DFT results

With B3LYP, we obtain for α-cristobalite GaPO4 a calculated minimum vertical gap between the valence and conduction bands of 6.70 eV, a calculated electronic band gap Eg with SOC included of 6.70 eV, a density of 2.95 g cm⁻³ and a formation energy ΔEcp relative to the most competing phases of 6 meV/atom. As measured, it has a density of 3.26 g/cm³ (orthorhombic (pseudotetragonal), metastable modification, X-ray density). As measured, GaPO4 (P3121) has a band gap of 7.1 eV.
Calculations on Hf6Sn2As (P-62m, #189) (gap: HSE06, wavelength: 365, period: 100, width: 30, height: 250) with r²SCAN, with independent particles yield a film refractive index at 365 nm of 2.67 and a film k at 365 nm of 2.27.
With GGA-PBEsol, we obtain for Sc2WC2 (C2/m, #12) a density of 7.38 g cm⁻³, a formation energy ΔEcp relative to the most competing phases of 20 meV/atom and a DOS(EF) of 0.55 per eV per atom.
Calculations on wolframite InTaO4 (temperature: 300, grain: 20, mass of: In, mass: 24.3) with Boltzmann equation in r²SCAN, with In's mass set to 24.3 yield a relative coherence contribution to the lattice thermal conductivity at 300 K (BTE, r2SCAN, one element's mass changed) of 3.00 %, a four-phonon scattering fraction for heat-carrying modes at 300 K from the Boltzmann transport equation with r2SCAN and an altered atomic mass for one element of 3.0 %, a mean free path Λ50 at which the normalized cumulative κ_lat reaches 0.5 (r²SCAN BTE, one element's mass modified, T = 300 K) of 69.6 nm, a r2SCAN phonon thermal conductivity in the a direction at 300 K from Boltzmann transport theory with one element's mass artificially altered of 12.25 W/(m·K), a b-direction κph at 300 K from the Peierls–Boltzmann equation at the r²SCAN level, with one element assigned a different atomic mass of 9.66 W/(m·K) and a κL along c at 300 K (r2SCAN BTE, mass of one atomic species changed) of 16.47 W/(m·K).
With r²SCAN, we obtain for Pr2Dy3Si4(001) surface (P2_1/c, #14) a γ_surf of 1.12 J/m².
Calculations on BaCrF5 (P2_12_12_1, #19) with r²SCAN yield a max. atomic moment of 2.36 Bohr magnetons, a spontaneous magnetization of 0.00 T and a lowest energy among non-FM spin configurations, referenced to FM of -2 meV per magnetic atom.
With BSE on r²SCAN, we obtain for Sr2Zn(OH)6 (P21/c) a linear dichroism in O K-edge XAS of 2.57 Mb and a BSE depth of the lowest-energy O K-edge XAS peak below the CBM of -0.3 eV.
With r²SCAN, we obtain for Ti2TaC(100) surface (C2/m, #12) a WF of 3.91 eV.
Calculations on V5AlC2(010) surface (Immm, #71) with r²SCAN yield a γ_surf of 2.69 J/m².
Calculations on SrPt5 (P6/mmm, #191) with r²SCAN+rVV10 yield a volume of 18.4 Å3/atom. Experimentally, it has a volume of 18.35 Å³/atom (diffraction).
Calculations on ZrP2O6F2 (P-3m1, #164) (scheme: MBD-FI, parts: layers) with HSE06+MBD-FI (on r²SCAN+D3's structures) yield an exfoliation energy at the HSE06+MBD-FI level of 10.4 meV/Å².
Calculations on Dy2FeCo3 (R-3m, #166) with r²SCAN+DMFT at 600 K with a fixed double counting, paramagnetic, from the conductivity under 0.5 eV yield an effective plasma frequency ωp from the DMFT optical spectral weight below 0.5 eV of 4.28 eV.
Calculations on RbNaSnTe5 (I4/mcm, #140) with HSE yield a calculated band gap of 0.92 eV.
Calculations on CrWO4 (Cmmm, #65) with r²SCAN yield a max. atomic moment of 2.36 Bohr magnetons, a spontaneous magnetization of 0.00 T and a lowest energy among non-FM spin configurations, referenced to FM of -40 meV per magnetic atom.
Calculations on Mn2FeTaO6 (R3, #146) with HSE06, on the structure from r²SCAN+U yield an optical permittivity ε_opt of 5.03.
With r²SCAN+U, we obtain for Cr8O21 (P-1, #2) a formation energy from the elements of -1.69 eV per atom. Experiment gives it a formation enthalpy of -4743.6 kJ/mol (298 K).